r2SCAN predicts that BaCr2F7 (space group C2) has a formation energy of -3.3 eV/atom.

r2SCAN gives orthorhombic Co9P (cobalt phosphide) (space group Cmcm) a magnetic moment of 1.5 μB per atom.

r2SCAN linear response, mean field gives cubic NiRbF3 (space group Pm-3m) (transition: Néel) a mean-field Néel temperature T_N from linear-response theory of 357 K.

PBE gives GdCu5 (space group P6/mmm) a shear modulus of elasticity of 41 GPa and a Young's modulus E of 109 GPa.

r2SCAN gives cubic V6IrSb (vanadium iridium antimonide) (space group Pm-3) a ρ of 9.08 g/cm^3, a formation energy with respect to competing phases of 83 meV atom⁻¹, an energy of cohesion of 5.05 eV/atom and a N(EF) of 1.03 per eV per atom.

r2SCAN predicts that tetragonal Ni4RhH4 (nickel rhodium hydride) (space group I4/m) has a cell volume per atom of 7 Å³/atom.

r2SCAN predicts that hexagonal Mn5As3 (manganese arsenide) (space group P6_3/mcm) has a magnetic moment of 0.5 μB per atom.

r2SCAN predicts that rhombohedral BaAl2O4 (barium aluminum oxide) (space group R-3) has a cell volume per atom of 18 Å³/atom. In the lab, BaAl2O4 (P6322) shows a volume of 14.82 Å³/atom (diffraction).

r2SCAN gives rhombohedral TiSnO3 (titanium tin oxide) (space group R-3) a formation energy of -2.6 eV/atom.

r2SCAN predicts that tetragonal Sr2ScTaO6 (strontium scandium tantalum oxide) (space group I4/m) has a formation energy of -3.5 eV/atom.

rev-vdW-DF2 gives trigonal Lu4O4TeSe (space group P-3m1) a formation energy of -3.0 eV/atom.

r2SCAN gives trigonal Tl2Fe3O11S2 (space group P321) a ρ of 4.56 g/cm^3, an energy of cohesion of 4.53 eV/atom and a N(EF) of 0.097 per eV per atom.

HSE06 predicts that Al3MoO6 (space group R-3) has a largest atomic magnetic moment of 1.24 μB and a spontaneous magnetization of 0.00 T.

r2SCAN gives monoclinic Co2SeS3 (space group P2_1) a largest atomic magnetic moment of 1.16 μB, a spontaneous magnetization of 0.26 T, a magnitude of the spin polarization at the Fermi level of 100 % and an energy of the lowest non-ferromagnetic order relative to the ferromagnetic state of 44 meV per magnetic atom.

r2SCAN+rVV10 predicts that monoclinic NaSbS2 has a formation energy of -0.8 eV/atom.

r2SCAN predicts that ScReOs2B2 (space group P-62m) has a K0 of 306 GPa.